Computed values

SrBi2O6 (#162); DFT-PBEsol; unit-cell edge length a 5.581 angstrom; cell length c 5.345 angstrom; crystallographic density Dx 6.929 g/cc; mean nearest-neighbor separation 2.170 angstrom; minimum distance from O to its nearest neighbors 2.123 angstrom; longest O–neighbour distance in the first coordination sphere 2.123 angstrom [measured: a = 5.541, c = 5.34 Å (diffraction)]
BaSrHfZrO6 (#47); DFT-PBEsol; unit-cell edge length a 4.142 angstrom; unit cell dimension b 5.860 angstrom; cell length c 5.863 angstrom; crystallographic density Dx 6.893 g/cc; mean nearest-neighbor separation 2.236 angstrom
B2 AgCd; DFT-PBEsol; unit-cell edge length a 3.311 angstrom; crystallographic density Dx 10.08 g/cc; mean nearest-neighbor separation 2.868 angstrom [measured: a = 3.33 Å (β', CsCl type, 298 K)]
orthorhombic nickel germanide; DFT-PBE; unit-cell edge length a 5.407 angstrom; unit cell dimension b 3.477 angstrom; cell length c 5.828 angstrom; crystallographic density Dx 7.962 g/cc; mean nearest-neighbor separation 2.353 angstrom; minimum distance from Ni to its nearest neighbors 2.353 angstrom [measured: a = 5.381, b = 3.428, c = 5.811 Å (on the paper's own axes)]
NbW2 (#69), (001) biaxial strain, ε = +2.4%; DFT-PBE; unit-cell edge length a 3.286 angstrom; unit cell dimension b 4.660 angstrom; cell length c 13.39 angstrom; crystallographic density Dx 14.92 g/cc; mean nearest-neighbor separation 2.742 angstrom; minimum distance from Nb to its nearest neighbors 2.801 angstrom
Hf3ZrCN3 (#160), +0.5% uniaxial strain parallel to [0001]; DFT-PBE; unit-cell edge length a 3.236 angstrom; cell length c 31.91 angstrom; crystallographic density Dx 11.72 g/cc; mean nearest-neighbor separation 2.270 angstrom; minimum distance from Zr to its nearest neighbors 2.306 angstrom; longest Zr–neighbour distance in the first coordination sphere 2.361 angstrom
TiCoCuAl (#99), (001) biaxial strain, ε = +1.6%; DFT-PBEsol; unit-cell edge length a 2.854 angstrom; cell length c 6.311 angstrom; crystallographic density Dx 6.373 g/cc; mean nearest-neighbor separation 2.510 angstrom; minimum distance from Co to its nearest neighbors 2.498 angstrom; longest Co–neighbour distance in the first coordination sphere 2.512 angstrom
RuCuAl4 (#97), -0.5% uniaxial strain parallel to [110]; DFT-PBE; unit-cell edge length a 5.990 angstrom; cell length c 5.177 angstrom; crystallographic density Dx 4.872 g/cc; mean nearest-neighbor separation 2.566 angstrom; minimum distance from Cu to its nearest neighbors 2.563 angstrom; longest Cu–neighbour distance in the first coordination sphere 2.589 angstrom
Gd2Sm7Co6 (#148); PBE+U; unit-cell edge length a 8.807 angstrom; cell length c 15.63 angstrom
PtNi3GeSi3 (#6), (001) biaxial strain, ε = +0.5%; DFT-PBEsol; unit-cell edge length a 5.260 angstrom; unit cell dimension b 3.469 angstrom; cell length c 5.700 angstrom; crystallographic density Dx 8.430 g/cc; mean nearest-neighbor separation 2.308 angstrom; minimum distance from Pt to its nearest neighbors 2.371 angstrom
T′-phase neodymium cuprate; DFT-PBE; unit-cell edge length a 3.950 angstrom; cell length c 11.98 angstrom; crystallographic density Dx 7.390 g/cc; mean nearest-neighbor separation 2.177 angstrom [measured: a = 3.9, c = 12.2 Å (T' (214-T'), approximate, rounded value), density 7.3 g/cm³ (tetragonal)]
BaPbSn2O6 (#123), -2% uniaxial strain parallel to [110]; DFT-PBE; unit-cell edge length a 4.129 angstrom; cell length c 8.350 angstrom; crystallographic density Dx 7.911 g/cc; mean nearest-neighbor separation 2.232 angstrom; minimum distance from Sn to its nearest neighbors 2.064 angstrom; longest Sn–neighbour distance in the first coordination sphere 2.111 angstrom
TaNbN2 (#156), at a pressure of 20 GPa; DFT-r2SCAN; unit-cell edge length a 3.055 angstrom; cell length c 18.04 angstrom; crystallographic density Dx 10.32 g/cc; mean nearest-neighbor separation 1.936 angstrom; minimum distance from N to its nearest neighbors 1.930 angstrom; longest N–neighbour distance in the first coordination sphere 2.070 angstrom
Sc4O3S3 (#10), at a pressure of 8 GPa; DFT-r2SCAN; unit-cell edge length a 6.107 angstrom; unit cell dimension b 3.297 angstrom; cell length c 7.418 angstrom; crystallographic density Dx 3.672 g/cc; mean nearest-neighbor separation 2.214 angstrom; minimum distance from O to its nearest neighbors 2.065 angstrom
HfSnP2I2 (#6), (100) biaxial strain, ε = -3%; PBE+D3(BJ); unit-cell edge length a 6.260 angstrom; unit cell dimension b 3.758 angstrom; cell length c 6.814 angstrom; crystallographic density Dx 6.354 g/cc; mean nearest-neighbor separation 2.661 angstrom; minimum distance from P to its nearest neighbors 2.529 angstrom
W3VS8 (#25); PBE+D3(BJ); unit-cell edge length a 3.152 angstrom; unit cell dimension b 11.93 angstrom; cell length c 5.464 angstrom; crystallographic density Dx 6.943 g/cc; mean nearest-neighbor separation 2.381 angstrom
ZrNbCN (#123), (001) biaxial strain, ε = +2.4%; DFT-PBEsol; unit-cell edge length a 3.252 angstrom; cell length c 4.499 angstrom; crystallographic density Dx 7.335 g/cc; mean nearest-neighbor separation 2.249 angstrom; minimum distance from N to its nearest neighbors 2.249 angstrom; longest N–neighbour distance in the first coordination sphere 2.300 angstrom
PbCdSSe (#160), (0001) biaxial strain, ε = +3%; r2SCAN+rVV10; unit-cell edge length a 4.138 angstrom; cell length c 20.56 angstrom; crystallographic density Dx 7.034 g/cc; mean nearest-neighbor separation 2.847 angstrom; minimum distance from Pb to its nearest neighbors 3.029 angstrom; longest Pb–neighbour distance in the first coordination sphere 3.108 angstrom
Hf3ZrTiN5 (#44), (001) biaxial strain, ε = -0.75%; DFT-r2SCAN; unit-cell edge length a 3.147 angstrom; unit cell dimension b 4.452 angstrom; cell length c 15.95 angstrom; crystallographic density Dx 11.07 g/cc; mean nearest-neighbor separation 2.213 angstrom; minimum distance from Zr to its nearest neighbors 2.226 angstrom
Cu2S (I41/amd), +2.25% biaxial strain in the (001) plane; DFT-PBEsol; unit-cell edge length a 7.009 angstrom; cell length c 3.681 angstrom; crystallographic density Dx 5.846 g/cc; mean nearest-neighbor separation 2.231 angstrom; minimum distance from S to its nearest neighbors 2.231 angstrom; longest S–neighbour distance in the first coordination sphere 2.231 angstrom [measured: unstrained Cu2S (chalcocite, monoclinic, P21/c): density 5.6 g/cm³]
Pt6NiB3 (#8); DFT-PBE; unit-cell edge length a 13.29 angstrom; unit cell dimension b 7.697 angstrom; cell length c 4.922 angstrom; conventional unit cell angle β 91.60 deg
InScO3 (#194), (0001) biaxial strain, ε = -1%; DFT-PBEsol; unit-cell edge length a 3.391 angstrom; cell length c 12.60 angstrom; crystallographic density Dx 5.500 g/cc; mean nearest-neighbor separation 2.071 angstrom; minimum distance from In to its nearest neighbors 2.216 angstrom; longest In–neighbour distance in the first coordination sphere 2.216 angstrom
MnOTe (#44), (001) biaxial strain, ε = +2%; DFT-PBEsol; unit-cell edge length a 7.018 angstrom; unit cell dimension b 7.018 angstrom; cell length c 9.368 angstrom; crystallographic density Dx 5.717 g/cc; mean nearest-neighbor separation 2.158 angstrom; minimum distance from Te to its nearest neighbors 2.676 angstrom [measured: unstrained MnOTe (phase not stated): density 5.08 g/cm³ (powder)]
L21 Ni2CuSn, +2.4% uniaxial strain parallel to [111]; DFT-PBE; unit-cell edge length a 6.017 angstrom; crystallographic density Dx 9.143 g/cc; mean nearest-neighbor separation 2.584 angstrom; minimum distance from Cu to its nearest neighbors 2.581 angstrom; longest Cu–neighbour distance in the first coordination sphere 2.679 angstrom; mean strain normal to the load axis -0.623 % [measured: unstrained Ni2CuSn (D0_3, Fm-3m): a = 5.934 Å]
W2GeSi3 (#12), +0.5% uniaxial strain parallel to [100]; DFT-PBEsol; unit-cell edge length a 9.186 angstrom; unit cell dimension b 9.139 angstrom; cell length c 4.571 angstrom; crystallographic density Dx 10.49 g/cc; mean nearest-neighbor separation 2.616 angstrom; minimum distance from W to its nearest neighbors 2.614 angstrom
Ir2GeSi (Pmn21), -3% uniaxial strain along [100]; DFT-PBEsol; unit-cell edge length a 3.260 angstrom; unit cell dimension b 5.626 angstrom; cell length c 6.361 angstrom; crystallographic density Dx 13.81 g/cc; mean nearest-neighbor separation 2.451 angstrom; minimum distance from Ge to its nearest neighbors 2.475 angstrom
LiSr3IrO6 (#167), (0001) biaxial strain, ε = +1%; DFT-PBEsol; unit-cell edge length a 9.682 angstrom; cell length c 11.02 angstrom; crystallographic density Dx 6.215 g/cc; mean nearest-neighbor separation 2.140 angstrom; minimum distance from Li to its nearest neighbors 2.247 angstrom; longest Li–neighbour distance in the first coordination sphere 2.247 angstrom
BiSb3Se2Te4, two-dimensional structure, uniaxial strain of -0.8% in the sheet plane, transverse to the shortest primitive vector; DFT-PBEsol; unit-cell edge length a 4.182 angstrom; unit cell dimension b 7.182 angstrom; mean nearest-neighbor separation 2.960 angstrom; thickness t measured between outermost atomic centres 7.114 angstrom; minimum distance from Se to its nearest neighbors 2.979 angstrom; longest Se–neighbour distance in the first coordination sphere 3.033 angstrom
TiMoCoAl (#47), (010) biaxial strain, ε = +3%; DFT-PBE; unit-cell edge length a 3.301 angstrom; unit cell dimension b 3.982 angstrom; cell length c 4.412 angstrom; crystallographic density Dx 6.577 g/cc; mean nearest-neighbor separation 2.586 angstrom; minimum distance from Co to its nearest neighbors 2.586 angstrom
GeSi2O6 (#5); DFT-PBEsol; unit-cell edge length a 8.659 angstrom; unit cell dimension b 4.923 angstrom; cell length c 5.506 angstrom; crystallographic density Dx 3.181 g/cc; mean nearest-neighbor separation 1.639 angstrom; conventional unit cell angle β 90.64 deg
TiGeSi (#43), at a pressure of 1.5 GPa; DFT-PBE; unit-cell edge length a 4.916 angstrom; unit cell dimension b 8.672 angstrom; cell length c 8.427 angstrom; crystallographic density Dx 5.494 g/cc; mean nearest-neighbor separation 2.585 angstrom; minimum distance from Ti to its nearest neighbors 2.586 angstrom
Ti2MoVSi4 (#25); DFT-PBE; unit-cell edge length a 2.938 angstrom; unit cell dimension b 8.025 angstrom; cell length c 4.925 angstrom; crystallographic density Dx 5.076 g/cc; mean nearest-neighbor separation 2.579 angstrom; minimum distance from Ti to its nearest neighbors 2.649 angstrom